Computed values

In the lab, Gd2O2Te (I4/mmm) shows a volume of 19.67 Å³/atom (diffraction). Within r²SCAN, Gd2O2Te in I4/mmm, no. 139 is found to have an atomic volume of 20 Å3/atom.
Within r²SCAN, ScAlSe2Te in Imm2, no. 44 is found to have an atomic volume of 26 Å3/atom.
ordered Mg0.2Hg0.8O in I4/m, no. 87 was studied in r²SCAN, where its atomic volume equals 14 Å3/atom.
Ti2Cu3Ga in P2/m was studied in HSE06 (remark: doubtful), where its atomic volume equals 14 Å3/atom.
Experiment gives AgAlS2 (I-42d) a volume of 20.80 Å³/atom (diffraction). Within GAM, chalcopyrite AgAlS2 is found to have an atomic volume of 22 Å3/atom.
Within r²SCAN, AuAlTe2 in I-42d, no. 122 is found to have an atomic volume of 30 Å3/atom.
CaAg2SiSe4 in I222, no. 23 was studied in SevenNet-0 (machine-learned potential), where its atomic volume equals 25 Å3/atom.
In the lab, PbO2 (P42/mnm) shows a volume of 13.87 Å³/atom (diffraction). plattnerite (PbO2) was studied in PBEsol, where its atomic volume equals 14 Å3/atom.
Rb2CaZn2SeS3 in Cm, no. 8 was studied in PBEsol, where its atomic volume equals 25 Å3/atom.
Ti3Nb2Cr2 in C2/m, no. 12 was studied in r²SCAN, where its atomic volume equals 16 Å3/atom.
Within PBEsol, ZrS2 in Fd-3m, no. 227 is found to have an atomic volume of 23 Å3/atom.
Gd2Co2B3C in P1 was studied in PET-OMat-S (machine-learned potential), where its atomic volume equals 13 Å3/atom.
Within PBEsol, InAl2NP2 in I-4m2, no. 119 is found to have an atomic volume of 18 Å3/atom.
When BaSi2 (P6/mmm) is measured, the volume is 26.87 Å³/atom (diffraction). Within PBEsol, BaSi2 in P6/mmm, no. 191 is found to have an atomic volume of 24 Å3/atom.
La4H3F9 in Cm, no. 8 was studied in PBEsol, where its atomic volume equals 13 Å3/atom.
Within PBEsol, BeCdHgTe3 in Cm, no. 8 is found to have an atomic volume of 30 Å3/atom.
Measurements on USb2O6 (C2/m) find a volume of 14.96 Å³/atom (diffraction). USb2O6 in C2/m, no. 12 was studied in r²SCAN+D3(BJ), where its atomic volume equals 15 Å3/atom.
Within PBEsol, MgAl2Te4 in C2 is found to have an atomic volume of 32 Å3/atom.
HfTaCN in P3m1, no. 156 was studied in r²SCAN, where its atomic volume equals 11 Å3/atom.
Within HSE06, Cd3ZnS2Te2 in P3m1 is found to have an atomic volume of 29 Å3/atom.
Mg2Cd4S4TeSe in Cm, no. 8 was studied in r²SCAN-L, where its atomic volume equals 27 Å3/atom.
Within PET-OMat-S (machine-learned potential), Pt4Cu5Ge in P-1, no. 2 is found to have an atomic volume of 14 Å3/atom.
ordered AlAs0.25Sb0.75 in P3m1, no. 156 was studied in r²SCAN, where its atomic volume equals 28 Å3/atom.
As measured, Ta (Im-3m) has a volume of 18.06 Å³/atom (diffraction). Ta in Im-3m, no. 229 was studied in PBEsol, where its atomic volume equals 18 Å3/atom.